Compound	Symmetry	System	Functional	Remark	Result	experiment
K3NpF8	I4/mmm	-	r2SCAN	-	formation energy -3.4 eV per atom	-
TlMgVO₄	R3	-	r2SCAN	-	computed band gap 3.5 eV	-
YGeAs	P3m1	-	r2SCAN	-	density 5.24 g/cm³; energy above competing phases 289 meV/atom; cohesive energy 4.54 eV/atom; states at Fermi level 0.11 per eV per atom	-
ScMgNi2Al4	Amm2	-	r2SCAN	-	net magnetic moment 0.0 μB per atom	-
ordered Cs₁.₅Rb₁.₅AuTe	R3	-	PBE	-	density 3.61 g/cm³; energy above competing phases 64 meV/atom; cohesive energy 2.21 eV/atom	-
BaAu2	P6/mmm	-	r2SCAN	-	density 10.36 g/cm³; cohesive energy 3.78 eV/atom; states at Fermi level 0.29 per eV per atom	-
IrSeI	C2/m	-	optB86b-vdW	-	volume 25 Å³ per atom	-
NpRh₂Ge₂	I4/mmm	-	PBE	-	largest atomic moment 3.75 μB; magnetisation 0.56 T; size of the spin polarisation at Fermi level 60 %; lead of parallel spins over the best other order 26 meV per magnetic atom	-
CsK(OH)₂·6H₂O	Amm2	-	r2SCAN+rVV10	-	net magnetic moment 0.0 μB per atom	-
Sr2NiO2Cl2	I4/mmm	-	r2SCAN+U	-	computed least direct gap 2.46 eV	-
Ti₃O₄	I4/mmm	-	r2SCAN	-	density 4.97 g/cm³; energy above competing phases 40 meV/atom; cohesive energy 6.65 eV/atom; states at Fermi level 0.30 per eV per atom	-
inverse spinel CuCo₂O₄	Imma	-	r2SCAN	-	formation energy -1.1 eV per atom	-
TaNb2C3	P63/mmc	-	r2SCAN	-	net magnetic moment 0.0 μB per atom	-
LiCrF₃	Cc	-	r2SCAN+U	-	formation energy -2.8 eV per atom	-
MnFe₃	P6₃/mmc	NM calculation	PBE	-	shear modulus 182 GPa; Young's modulus 452 GPa	-
CoNi₂P	I4̄	-	PBE	-	net magnetic moment 0.0 μB per atom	-
HoScS₃	R32	-	r2SCAN	4f levels left out	computed least direct gap 2.49 eV	-
NbBS	R3m	-	r2SCAN+rVV10	-	computed band gap 0.0 eV	-
Fe₅O₈	P1̄	-	r2SCAN+U	-	largest atomic moment 3.88 μB; magnetisation 0.35 T; lead of parallel spins over the best other order -176 meV per magnetic atom	-
GdPdCd	P6̄2m	-	r2SCAN	-	volume 22 Å³ per atom	volume = 21.67 Å³/atom (diffraction)
mullite-type Bi₂Fe₂Al₂O₉	-	-	r2SCAN	-	density 6.22 g/cm³; energy above competing phases 32 meV/atom; cohesive energy 5.19 eV/atom	-
CdIBr	P3m1	-	PBE	-	density 4.62 g/cm³; energy above competing phases 26 meV/atom; cohesive energy 1.87 eV/atom	-
BeSO₄	P3₁21	-	r2SCAN	-	volume 11 Å³ per atom	BeSO4 (I-4): volume = 11.59 Å³/atom (diffraction)
AcSnN	P2₁/c	-	r2SCAN+rVV10	-	formation energy -0.9 eV per atom	-